With GLLB-SC, we obtain for MoN₂ [P6₃/mmc] (+2.4% strain applied along the [1-100] axis) a calculated band gap of 1.49 eV.
Calculations on HfSrO₃ [R-3] (with the lattice vectors of CaHfO₃) with HSE yield a calculated band gap of 6.40 eV. As measured, unstrained HfSrO3 (cubic perovskite, Pm-3m) has a band gap of 6.1 eV.
With DD-r2SCANH+SOC, we obtain for SrCsF₃ [R3c] (with the lattice vectors of CsBaF₃) a calculated band gap of 11.26 eV.
With HISS, we obtain for ZnCoSi [P2₁/m] a calculated band gap of 0.00 eV.
Calculations on In₈PAs₃Sb₄ [R3m] with HSE yield a calculated band gap of 0.00 eV.
Calculations on Au₃KRb₂Sb₂ [R-3m] (pressurized to 2 GPa) with HSE yield a calculated band gap of 1.51 eV.
With HSE, we obtain for Sn₂SrBaN₄ [I-4] a calculated band gap of 2.27 eV.
With vdW-DF-C09, we obtain for layered LiRhO2 [R-3m] a calculated band gap of 1.36 eV.
Calculations on Cu₄BaAs₂ [Cmmm] with HSE12s+SOC yield a calculated band gap of 0.00 eV.
Calculations on ordered AlP₀.₅Sb₀.₅ [R3m] (pressurized to 1 GPa) with rSCAN yield a calculated band gap of 0.61 eV.
Calculations on ordered AuBr₁.₅Cl₀.₅ [Pm] with r2SCAN+rVV10 yield a calculated band gap of 0.00 eV.
With WC, we obtain for LaYCu2O6 [R32] a calculated band gap of 0.00 eV.
Calculations on NiSe₂ [P-3m1] (-2.4% biaxial strain parallel to (0001)) with mBEEF yield a calculated band gap of 0.00 eV.
Calculations on AgMgF₃ [R-3] with HSE yield a calculated band gap of 3.89 eV.
With HSE12s, we obtain for Sr2RuAlO6 [Fm-3m] (+1.5% biaxial strain in the (001) plane) (remark: not the ground state) a calculated band gap of 2.31 eV.
With GGA-PBEsol, we obtain for Al6BAs7 [R3m] a calculated band gap of 0.34 eV.
Calculations on coesite (SiO₂) [C2/c] (+2.4% biaxial strain parallel to (100)) with HSE yield a calculated band gap of 7.49 eV. Experiment gives unstrained SiO2 (quartz, P3121) a band gap of 9.0 eV (approximate).
Calculations on PbSi₇C₈ [R3m] with HSE yield a calculated band gap of 0.80 eV.
With r²SCAN, we obtain for BaNb2O6 [C2/m] a calculated band gap of 3.92 eV. As measured, BaNb2O6 (C2221) has a band gap of 3.77 eV (powder, diffuse reflectance).
Calculations on Ta₃C₂ [P4/mbm] with r2SCAN+SOC yield a calculated band gap of 0.00 eV.
With r²SCAN, we obtain for AlNiGe [F-43m] (+1.6% strain applied along the [110] axis) a calculated band gap of 0.00 eV.
With HSE, we obtain for Al₂BaTe₂Se₂ [Pnc2] a calculated band gap of 3.10 eV.
With PBEsol+SOC, we obtain for BaY2Si6 [R-3m] a calculated band gap of 0.00 eV.
With LDA, we obtain for Mn₃ZnTe₄ [R3m] (remark: not the ground state) a calculated band gap of 0.00 eV.
With PBEsol+DMFT, we obtain for NbCs₂OF₅ [I4mm] a calculated band gap of 4.82 eV.
With DD-r2SCANH, we obtain for Au₂BaSiTe₃Se [P1] (-0.8% strain applied along the [100] axis) a calculated band gap of 1.65 eV.
Calculations on ordered Zn₂Ga₀.₅Al₀.₅ [Pmmm] with SG4 yield a calculated band gap of 0.00 eV.
Calculations on Pb4SeTe3 [P4/mmm] (+1.5% biaxial strain in the (110) plane) with LC-ωPBE yield a calculated band gap of 4.73 eV.
Calculations on MgZrIrCo [F-43m] (+3% biaxial strain in the (110) plane, other dimensions held) with TPSS yield a calculated band gap of 0.00 eV.
With RS-DDH, we obtain for ordered Al₀.₅Sc₀.₅N [C2/m] (-1.5% biaxial strain parallel to (100)) a calculated band gap of 1.74 eV.
Calculations on ordered MnAl₁.₅In₀.₅ [Fmmm] with HSE yield a calculated band gap of 0.00 eV.
Calculations on WZr₂S₆ [C2/m] with HSE yield a calculated band gap of 0.00 eV.